DFT results

| Crystal | Symmetry | System | Method | Remark | Result | expt. |
|---|---|---|---|---|---|---|
| cobalt tantalum oxide Co2TaO4 | Imma, no. 74 | - | HSE03 | - | theoretical VBM–CBM gap 0.00 eV | - |
| magnesium cadmium tin phosphide MgCdSn2P4 | I-4, no. 82 | +2% (001) biaxial strain | DFT-PBEsol | - | unit cell dimension a 6.007 Å; unit-cell edge length c 11.22 Å; theoretical density 4.086 g/cm³; ⟨dNN⟩ 2.534 Å; shortest Cd–neighbor distance in the first coordination shell 2.578 Å; longest Cd bond length in the first coordination shell 2.578 Å | - |
| Au4Ag5Sn3 intermetallic | P3m1, no. 156 | - | SevenNet-l3i5 (machine-learned potential) | without LO-TO splitting | highest optical phonon frequency at Γ 120 cm^-1 | - |
| ferroelectric LiTaO3 | R3c, no. 161 | -1.5% (0001) biaxial strain | DFT-PBEsol | - | cell volume per atom 10.3 Å³/atom | unstrained LiTaO3 (R3c): volume 10.57 Å³/atom (293 K, diffraction) |